First-principles data

Task: estimate the r2SCAN result for CuScSe₂ (space group R-3m).
Answer: volume 25.0 Å3/atom

Experimentally, CaCO3 (R-3c) has a volume of 12.27 Å³/atom (diffraction).
Task: estimate the LDA result for calcium carbonate (space group R32).
Answer: volume 11.8 Å3/atom

Task: estimate the PBEsol result for IrKS₂ (space group R3m).
Answer: volume 19.7 Å3/atom

Task: estimate the MACE-MPA-0 (machine-learned potential) result for CrRbF₆ (space group R-3) (biaxially strained by -1.2% in the (0001) plane) (remark: doubtful).
Answer: volume 18.9 Å3/atom

Task: estimate the PBEsol result for ZnCoBa₂O₂Se₂ (space group P3m1) (remark: not the ground state).
Answer: volume 21.7 Å3/atom

Q: What does MACE-MPA-0+D3(BJ) (machine-learned potential) give for Al₂GaP₃ (space group I-4m2) ([001] axis strained uniaxially by +1.2%)?
A: The volume is 20.3 Å3/atom.

Task: estimate the HSE06+D3(BJ) result for Hf₃S₃SeTe₂ (space group P31m).
Answer: volume 24.2 Å3/atom

Q: What does PET-MAD-S 1.6 (machine-learned potential) give for Zn₄CuPdLa₂ (space group Amm2)?
A: The volume is 19.4 Å3/atom.

Experiment gives unstrained SiO2 (P3221) a volume of 12.54 Å³/atom (diffraction).
Task: estimate the non-SCC DFTB (tight binding) result for beta-cristobalite SiO2 (space group I-42d) (+1.5% biaxial strain in the (100) plane).
Answer: volume 14.5 Å3/atom

Q: What does r2SCAN give for Sr2SnGaSi (space group Pm)?
A: The volume is 27.8 Å3/atom.

Q: What does optPBE-vdW give for Ga₂B₂As₂PSb (space group P2)?
A: The volume is 19.3 Å3/atom.

In the lab, WSe2 (P63/mmc) at ambient pressure shows a volume of 20.26 Å³/atom (diffraction).
Task: estimate the vdW-DF result for 2H-tungsten diselenide (space group P6₃/mmc) (at p = 0.5 GPa).
Answer: volume 22.9 Å3/atom